First-principles data

We ran PBE on the orthorhombic TiTa2Si6(001) surface in C222 (d_slab = 6.6 Å) and found that its surface energy γ is 2.4 J/m². We ran PBE+D3(BJ) on a neutral selenium vacancy defect (next to 3 Ta) in hexagonal VTaSe4 in P-6m2 (24-atom simulation cell, with respect to the elemental phases) and found that its defect formation enthalpy ΔH_f is 2.7 eV. We ran r2SCAN on cadmium at the indium position in cubic Ir3In in Pm-3m (1 of 8 replaced) and found that its energy of substitution is 0.9 eV. When monoclinic AlGa2Nb3N8 in Pm is calculated with SevenNet-l3i5 (machine-learned potential), the average volume per atom is 15 Å³ per atom. When magnesium oxide (MgO) is calculated with r2SCAN, the formation energy per atom is -3.0 eV atom⁻¹. In the lab, it shows a formation enthalpy of -612 kJ/mol (298 K). When orthorhombic PtCoCu2Al4 in Pmm2 is calculated with revPBE, the density of states within about 0.4 eV of the Fermi energy is 0.358 states/eV per atom. When the (110) surface of zinc-blende GaAs in F-43m (6.1 Å film) is calculated with PBE, the electron affinity is 4.7 eV. As measured, it has an electron affinity of 4.07 eV (single crystal, (110) face, photoelectric threshold minus gap). We ran SevenNet-l3i5 (machine-learned potential) on silicon at the gallium position in tetragonal Ga2AlAs3 in I-4m2 (1 of 10 replaced) and found that its energy of substitution is 0.8 eV. We ran LDA on zinc at the gallium position (site 3 of 6) in a sheet of Ga6SeS5 (1 of 18 replaced) (remark: doubtful) and found that its E_vac − E_F is 5.9 eV. When the B11 TiCu(001) surface (d_slab = 17.5 Å) is calculated with PBEsol, the surface energy γ is 2.7 J/m². We ran PBEsol on TiSnSi2O8 in P3m1 and found that its formation energy per atom is -2.5 eV atom⁻¹. When orthorhombic ordered Hf0.5Ti0.5VO4 in Immm is calculated with WC (remark: doubtful: it includes the strain energy of another functional's geometry), the formation energy per atom is -2.9 eV atom⁻¹. We ran PET-OMat-S+D3(BJ) (machine-learned potential) on Sb2SeTe2 in R3m and found that its average volume per atom is 30 Å³ per atom. Experimentally, Sb2SeTe2 (R-3m) has a volume of 30.32 Å³/atom (302 K, diffraction). We ran PET-OMat-S (machine-learned potential) on cadmium at the tin position (3-fold site) in rhombohedral Sn4As3 in R-3m (1 of 16 replaced) and found that its energy of substitution is 0.3 eV. When a sheet of Ge2BiSb3Te8 in Pm (2 layers) is calculated with r2SCAN+rVV10 (remark: doubtful: so small a gap may close between the k-points), the calculated bandgap is 0.1 eV. When the orthorhombic TaWMo(110) surface in Fmm2 (d_slab = 5.3 Å) is calculated with PET-OMat-S (machine-learned potential), the surface energy γ is 3.0 J/m².